akimotoite (MgSiO3) by r²SCAN => volumetric mass density 3.80 g/cm3, formation energy with respect to competing phases 109 meV per atom, E_coh per atom 5.94 eV/atom; vs experiment: density 3.795 g/cm³ (ilmenite structure, 298 K)
BiTe2 (P1, #1), treated as non-magnetic by r²SCAN+rVV10 => volumetric mass density 6.88 g/cm3, E_coh per atom 2.65 eV/atom
Cs4SiTe4 (P-43n, #218) by r²SCAN => cell volume per atom 49.3 Å^3/atom; vs experiment: volume 47.64 Å³/atom (293 K, diffraction)
Ti5Co5Sn2C3 (I4/mmm, #139) by r²SCAN => bulk elastic modulus 192 GPa
MnPd4H (Cmmm) by r²SCAN => net spin moment 0.83 μB/atom
Ti2VGa (Cmcm), (221) surface by r²SCAN => electron work function 4.17 eV
MgAl2Te4 (I-4) by r²SCAN+rVV10 => volumetric mass density 4.33 g/cm3, formation energy with respect to competing phases -19 meV per atom, E_coh per atom 3.45 eV/atom
Pt3GeSe5 (Pm, #6) by r²SCAN+rVV10 => net spin moment 0.00 μB/atom
Ru3O8 (P21/c) by r²SCAN+U => cell volume per atom 10.8 Å^3/atom
W3Pb (Pm-3n, #223) by r²SCAN => cell volume per atom 17.3 Å^3/atom
Bi2NiS5 (P-1, #2) by r²SCAN+rVV10 => calculated lowest direct bandgap 0.13 eV
Cu3Ge (P6_3/mmc, #194) by r²SCAN => ΔEf 0.02 eV/atom
Li5Cr6O12 (C2/c, #15) by r²SCAN+U (remark: the magnetic order is undecided) => net spin moment 0.00 μB/atom
RbKAuBi (Ama2) by HSE06 with spin-orbit coupling => Eg (HSE06+SOC) 1.34 eV, valence-band-edge spin splitting calculated with HSE06 77 meV, linear spin-splitting coefficient at the valence band maximum (HSE06) 0.96 eV Å, Rashba character of the spin texture around the valence band maximum in HSE06 70 %, uniaxial share of the spin texture around the valence band maximum, calculated with HSE06 96 %, overall single-axis fraction of the VBM spin texture (HSE06) 58 %
NiNb2N4 (C2/c, #15) by r²SCAN => net spin moment 0.00 μB/atom
Mn2MoF7 (Cc), (010) surface by r²SCAN+U => surface energy γ 0.54 J/m²
ZrVGe (P-62m) by r²SCAN => volumetric mass density 6.86 g/cm3, formation energy with respect to competing phases 69 meV per atom, E_coh per atom 5.43 eV/atom, D(EF) 0.54 per eV per atom
Fe2W2O9 (C2/c, #15) by HSE => cell volume per atom 12.1 Å^3/atom
GaCl3 (R-3c, #167) by HSE => calculated E_gap 3.00 eV
Mn2Co3Al (P63/mmc) by r²SCAN => ΔEf -0.21 eV/atom
ScRuMoO6 (Cmm2, #35) by r²SCAN => cell volume per atom 11.2 Å^3/atom
Cu2Ga2O5 (P-1, #2) by r²SCAN => volumetric mass density 6.19 g/cm3, formation energy with respect to competing phases 49 meV per atom, E_coh per atom 4.53 eV/atom
YIrC2 (Amm2, #38) by derived from VASP (r²SCAN) and from the RPA on formation and cohesion (on r²SCAN's orbitals) => absolute difference between the RPA and DFT formation energies 0.05 eV/atom
Hf2Fe2Be15 (R-3m, #166) by r²SCAN => volumetric mass density 5.51 g/cm3, formation energy with respect to competing phases 37 meV per atom, E_coh per atom 4.37 eV/atom, D(EF) 0.29 per eV per atom